{"compound": "Ti4Fe3Pd4Sn4", "space_group": "P-43m", "method": "r2SCAN meta-GGA", "G [GPa]": 51, "modulus of elasticity in tension [GPa]": 136}
{"compound": "monoclinic NbGe3", "space_group": "P2, no. 3", "method": "r2SCAN meta-GGA", "net spin moment [μ_B/atom]": 0.00}
{"compound": "Ba2ZnTeO6", "space_group": "Fm-3m", "method": "r²SCAN+rVV10", "B0 [GPa]": 138, "experiment": "Ba2ZnTeO6 (12-layer polytype, R-3m): bulk modulus 108 GPa (powder, synchrotron X-ray diffraction in a diamond anvil cell with neon)"}
{"compound": "černýite (SnCdCu2S4)", "method": "r²SCANh", "net spin moment [μ_B/atom]": 0.00}
{"compound": "orthorhombic Pd2NpSb", "space_group": "Pnma, no. 62", "method": "r²SCAN+rVV10", "density [g/cm^3]": 11.68, "energy relative to the most stable decomposition products [meV atom⁻¹]": 42, "electronic density of states at the Fermi level N(EF) [per eV per atom]": 0.28}
{"compound": "Ta2OsSi", "space_group": "I-4", "system": "no spin", "method": "r2SCAN meta-GGA", "density [g/cm^3]": 15.37, "cohesive energy [eV atom⁻¹]": 7.68, "electronic density of states at the Fermi level N(EF) [per eV per atom]": 0.407}
{"compound": "Ba2(AsO4)F", "space_group": "P4/nmm", "method": "r2SCAN meta-GGA", "net spin moment [μ_B/atom]": 0.00}
{"compound": "trigonal Ir3Ca", "space_group": "P3m1, no. 156", "method": "r2SCAN meta-GGA", "volume per atom [Å³ per atom]": 17.0}
{"compound": "cubic SnLu3B", "space_group": "Pm-3m, no. 221", "method": "r2SCAN meta-GGA", "G [GPa]": 66.1, "modulus of elasticity in tension [GPa]": 154}
{"compound": "NiTi2NbN4", "space_group": "Cm", "method": "r2SCAN meta-GGA", "max. atomic moment [Bohr magnetons]": 0.87, "magnetization [T]": 0.13, "absolute DOS spin polarization at EF [%]": 37, "energetic preference for ferromagnetism over the lowest-lying alternative ordering [meV per magnetic atom]": 120.8}
{"compound": "monoclinic WNbS5", "space_group": "P2_1/m, no. 11", "method": "r²SCAN+rVV10", "volume per atom [Å³ per atom]": 21.3}
{"compound": "triclinic MoMn2O6", "space_group": "P-1, no. 2", "method": "r²SCAN+U", "computed direct band gap [eV]": 1.08}
{"compound": "rutile MgF2", "space_group": "P42/mnm", "method": "r²SCAN0", "computed direct band gap [eV]": 10.96, "density [g/cm^3]": 3.24, "energy relative to the most stable decomposition products [meV atom⁻¹]": -3914, "experiment": "band gap 12.4 eV (reflectance), density 3.148 g/cm³ (theoretical density)"}
{"compound": "Ca2RuIn", "space_group": "Fm-3m", "method": "r2SCAN meta-GGA", "density [g/cm^3]": 5.20, "energy relative to the most stable decomposition products [meV atom⁻¹]": 377, "cohesive energy [eV atom⁻¹]": 3.19, "electronic density of states at the Fermi level N(EF) [per eV per atom]": 0.68}
{"compound": "orthorhombic In2ScN3", "space_group": "Pnma, no. 62", "method": "r2SCAN meta-GGA", "computed direct band gap [eV]": 0.70}
{"compound": "monoclinic ScSb3Te6", "space_group": "C2/m, no. 12", "method": "r²SCAN+rVV10", "density [g/cm^3]": 6.01, "cohesive energy [eV atom⁻¹]": 3.22}
{"compound": "monoclinic FeCdBiSrO6", "space_group": "Pc, no. 7", "method": "r²SCAN+U", "max. atomic moment [Bohr magnetons]": 3.95, "magnetization [T]": 0.00, "energetic preference for ferromagnetism over the lowest-lying alternative ordering [meV per magnetic atom]": -56}
{"compound": "triclinic PtMgF5", "space_group": "P1, no. 1", "method": "r2SCAN meta-GGA", "ΔHf [eV atom⁻¹]": -2.32}
{"compound": "monoclinic Os8NbTa", "space_group": "Pm, no. 6", "method": "r2SCAN meta-GGA", "density [g/cm^3]": 20.21, "cohesive energy [eV atom⁻¹]": 7.94, "electronic density of states at the Fermi level N(EF) [per eV per atom]": 0.805}
{"compound": "monoclinic CuK3Sb2", "space_group": "P2_1, no. 4", "method": "r2SCAN meta-GGA", "volume per atom [Å³ per atom]": 36.6}
{"compound": "monoclinic CdOI2", "space_group": "Pc, no. 7", "system": "nonmagnetic calculation", "method": "r²SCAN+rVV10", "volume per atom [Å³ per atom]": 28.6}
{"compound": "monoclinic SiS", "space_group": "C2/c, no. 15", "method": "r²SCAN+rVV10", "net spin moment [μ_B/atom]": 0.00}
{"compound": "orthorhombic FeMnSi5", "space_group": "Cmmm, no. 65", "method": "r2SCAN meta-GGA", "ΔHf [eV atom⁻¹]": -0.15}
{"compound": "marcasite-type FeSe2", "method": "r2SCAN meta-GGA", "density [g/cm^3]": 7.19, "energy relative to the most stable decomposition products [meV atom⁻¹]": 21, "cohesive energy [eV atom⁻¹]": 3.54, "experiment": "density 7.134 g/cm³ (ferroselite, 298 K, X-ray cell volume)"}